tetragonal Ge$_6$Si$_3$C in I-4m2 / r2SCAN-L (remark: doubtful: the gap is so narrow that the bands may be crossed or inverted) / calculated E$_g$ 0.04 eV
orthorhombic ordered Ba$_{0.5}$Sr$_{0.5}$MgIn$_3$ in C222, under biaxial strain of -3% in the (001) plane / AM05 / calculated E$_g$ 0.00 eV
CaYPd4Si2P2 in P4mm / HSE12 / calculated E$_g$ 0.00 eV
monoclinic indium(III) oxide in C2/m / HSE06 hybrid DFT / calculated E$_g$ 2.05 eV; vs experimental value: In2O3 (Ia-3): optical gap = 3.7 eV (roughly, the onset of strong absorption, above a weak onset, at an unstated temperature)
trigonal Pb$_2$Hg$_3$SnS$_6$ in P3m1 / HSE06 hybrid DFT / calculated E$_g$ 0.00 eV
Sn4Ge10SiC in P1, -0.75% biaxial strain in the (001) plane / r2SCAN meta-GGA / calculated E$_g$ 0.00 eV
1T-niobium disulfide, ε_[11-20] = +1%, uniaxial / MVS / calculated E$_g$ 0.00 eV; vs experimental value: unstrained NbS2 (phase not stated): band gap = 0 eV (a metal, no gap)
chromium(III) oxychloride, two-dimensional structure, uniaxial ΔL/L$_0$ = -1% along the in-plane direction orthogonal to a shortest lattice vector / HSE06 hybrid DFT / calculated E$_g$ 3.37 eV
monoclinic La$_5$Si$_2$O$_{12}$ in C2/m / HISS / calculated E$_g$ 0.00 eV
BaRu2Ge2 in Fddd, -1.5% biaxial strain in the (010) plane / DFT (PBEsol) / calculated E$_g$ 0.00 eV
monoclinic CuNiO$_2$ in C2/c / r2SCAN meta-GGA / calculated E$_g$ 0.00 eV; vs experimental value: CuNiO2 (phase not stated): band gap = 2.4 eV (sol-gel film, grain size 115 nm)
Ta4Rh5P5 in I-4, at 4 GPa / HSE06 hybrid DFT / calculated E$_g$ 1.63 eV
tetragonal PuRh$_2$Si$_2$ in I4/mmm / DFT (PBEsol) (remark: not the ground state) / calculated E$_g$ 0.00 eV
V7Ru in I4/mmm, -1.5% uniaxial strain along [001] / DFT (PBEsol) / calculated E$_g$ 0.00 eV
orthorhombic RuCo$_2$PtRh$_2$Al$_6$ in Pmm2 / HSE06 hybrid DFT / calculated E$_g$ 0.00 eV
cubic uranium antimonide in Pm-3m / HSE03 / calculated E$_g$ 0.00 eV; vs experimental value: USb (NaCl type, Fm-3m): band gap = 0 eV (metallic, no gap)